{"formula": "AlBiFe2O6", "sg": "R3, #146", "xc": "PET-OMat-S (machine-learned potential)", "elastic stiffness constant C44 [GPa]": 63.05, "Poisson's ratio νH in the Hill approximation": 0.311, "speed of sound (longitudinal, polycrystalline) [km s⁻¹]": 6.133, "polycrystalline transverse sound velocity [km s⁻¹]": 3.210, "θD from elastic constants [K]": 474.4}
{"formula": "ordered Sn0.25Si0.75O2", "sg": "Fmm2, #42", "case": "under 2 GPa", "xc": "DFT-PBE", "cell length a [Å]": 5.456, "lattice constant b [Å]": 13.05, "lattice parameter c [Å]": 13.55, "crystallographic density Dx [g/cm³]": 2.279, "average nearest-neighbor distance [Å]": 1.642, "minimum first-shell coordination distance d_min of O [Å]": 1.604}
{"formula": "O2ScTl", "sg": "R-3m, #166", "xc": "DFT (LDA)", "lowest ω_opt(Γ) (< 0 if imaginary) [cm^-1]": 34.66}
{"formula": "B2 TaRu", "sg": "Pm-3m", "xc": "SCAN", "density of states within about 0.2 eV of the Fermi energy [states/eV per atom]": 1.446, "average vF [10⁵ m/s]": 3.515}
{"formula": "Ga2AlSb3", "sg": "Imm2", "xc": "DFT-PBEsol", "cell length a [Å]": 4.342, "lattice constant b [Å]": 13.01, "lattice parameter c [Å]": 6.122, "crystallographic density Dx [g/cm³]": 5.106, "average nearest-neighbor distance [Å]": 2.650}
{"formula": "ZrGeO4", "sg": "P4/nbm", "xc": "DFT (LDA)", "electron band mass [m_e]": 1.05}
{"formula": "rock salt BrNa", "expt.": "volume 26.64 Å³/atom (diffraction)", "xc": "PET-OMat-S+D3(BJ) (machine-learned potential)", "mean atomic volume [A^3/atom]": 25.6}
{"formula": "millerite (NiS)", "sg": "R3m", "xc": "DFT-PBEsol", "density of states within about 0.2 eV of the Fermi energy [states/eV per atom]": 0.516}
{"formula": "S4Se4Sn3Ti", "sg": "Cm, #8", "case": "uniaxially strained by +1.5% along [100]", "xc": "PET-OMAD-S (machine-learned potential)", "mean atomic volume [A^3/atom]": 23.9}
{"formula": "β-NOTa", "case": "uniaxially strained by +1.5% along [100]", "xc": "DFT (LDA)", "energy difference ΔE with respect to the unstrained lattice [meV/atom]": 2.349, "uniaxial tensile stress (negative in compression) [GPa]": 5.072}
{"formula": "AlCdInO4", "sg": "R3m, #160", "xc": "DFT-PBEsol", "electron band mass [m_e]": 0.22}
{"formula": "ordered Ta0.5Nb0.5N", "sg": "P-6, #174", "case": "-1.6% biaxial strain parallel to (0001)", "xc": "PET-OMat-S (machine-learned potential)", "mean atomic volume [A^3/atom]": 11.4}
{"formula": "MgNiO2", "sg": "P-3m1", "xc": "rigid-ion Morse (force field)", "polycrystalline transverse sound velocity [km s⁻¹]": 4.602, "θD from elastic constants [K]": 721.9}
{"formula": "Ir5NiGe3Si3", "sg": "Imm2", "xc": "SevenNet-l3i5 (machine-learned potential)", "E_form [eV/atom]": -0.29}
{"formula": "S2Ta", "case": "2D form, -1.6% in-plane biaxial strain", "xc": "DFT (LDA)", "density of states within about 0.2 eV of the Fermi energy [states/eV per atom]": 0.688}
{"formula": "TiTaC2", "sg": "Pmmn", "case": "+1.6% uniaxial strain along [100]", "xc": "DFT-PBEsol", "remark": "without LO-TO splitting", "highest Γ-point phonon frequency [cm^-1]": 662}
{"formula": "HfCo2", "sg": "Fd-3m", "expt.": "volume 13.68 Å³/atom (diffraction)", "xc": "DFT (LDA)", "mean atomic volume [A^3/atom]": 12.5}
{"formula": "CoFeNiPt", "sg": "Pmmm, #47", "xc": "MS2", "remark": "doubtful: it includes the strain energy of another functional's geometry", "E_form [eV/atom]": -0.24}
{"formula": "CdZn3S2Te2", "sg": "Cmm2", "case": "+1.5% uniaxial strain along [001]", "xc": "PET-OMAD-S (machine-learned potential)", "mean atomic volume [A^3/atom]": 24.8}
{"formula": "AgGeZr", "sg": "I4/mmm, #139", "xc": "PET-OMat-S (machine-learned potential)", "G_VRH [GPa]": 55.33, "VRH Young's modulus [GPa]": 141.8, "elastic stiffness constant C11 [GPa]": 176.3, "elastic stiffness constant C12 [GPa]": 109.5, "elastic stiffness constant C13 [GPa]": 57.89, "elastic stiffness constant C33 [GPa]": 174.7}
{"formula": "NbS2Se2W", "sg": "P3m1, #156", "xc": "PBE+D3(BJ)", "mean atomic volume [A^3/atom]": 19.2}
{"formula": "BaVO2S", "sg": "Pmm2", "case": "+2.25% uniaxial strain along [010], other dimensions held", "xc": "DFT-PBEsol", "total magnetic moment per atom [μ_B/atom]": 0.17}
{"formula": "AlAs5Ga7P3", "sg": "Cm, #8", "xc": "GFN1-xTB (tight binding)", "remark": "without LO-TO splitting", "highest Γ-point phonon frequency [cm^-1]": 385}
{"formula": "CoTi", "sg": "Pm-3m, #221", "case": "+0.75% biaxial strain parallel to (001)", "xc": "PET-OMat-S (machine-learned potential)", "remark": "without LO-TO splitting", "highest Γ-point phonon frequency [cm^-1]": 216}